Computed values

[DFT-PBEsol] Ag5Cl2PS4 (Amm2): lattice parameter along the a axis = 7.307 Å, unit-cell edge length b = 11.10 Å, lattice constant c = 6.069 Å, volumetric mass density = 5.190 g/cm^3, avg. NN distance rNN = 2.321 Å, mean separation ⟨d⟩ between chlorine and its 5 closest neighbors = 2.745 Å; vs measured: a = 7.409, b = 11.143, c = 6.258 Å (diffraction, on the paper's own axes)
[LDA (VWN)] Li8PNH2 (I-4) (remark: doubtful: it includes the strain energy of another functional's geometry): mixing energy relative to Li4NH and Li4PH in the I41/a structure = 31.81 meV/atom
[DFT-PBE] TaW2 (Fmmm), (001) surface, 13.5 Å film (remark: doubtful: it includes the strain energy of another functional's geometry): surface formation energy = 3.25 J m-2
[PBE+D3(BJ)] In4Ga2Al2Sb3As5 (Amm2): mixing energy relative to In2GaAlSb4 and In2GaAlAs4 in the Pmm2 structure = 17.99 meV/atom
[DFT-PBEsol] Cr2MoN6Ti3 (P-6) (remark: doubtful): N(E) within ~0.4 eV of EF = 0.367 states/eV per atom, spin polarisation in the vicinity of the Fermi level = 16.39 %
[PET-OMAD-S (machine-learned potential)] CuTi (Pnma): lowest zone-center optical phonon frequency (negative if imaginary) = 35.40 cm⁻¹
[DFT-PBEsol] HgS2SeZn2 (Imm2), (100) facet, 3.9 Å film: avg. NN distance rNN = 2.309 Å, vertical distance between the film's topmost and bottommost nuclei = 2.628 Å, shortest interatomic contact = 2.241 Å
[SCAN] boron nitride, nitrogen-site germanium in a sheet, 1 in 16: conduction band minimum below the vacuum level = 4.44 eV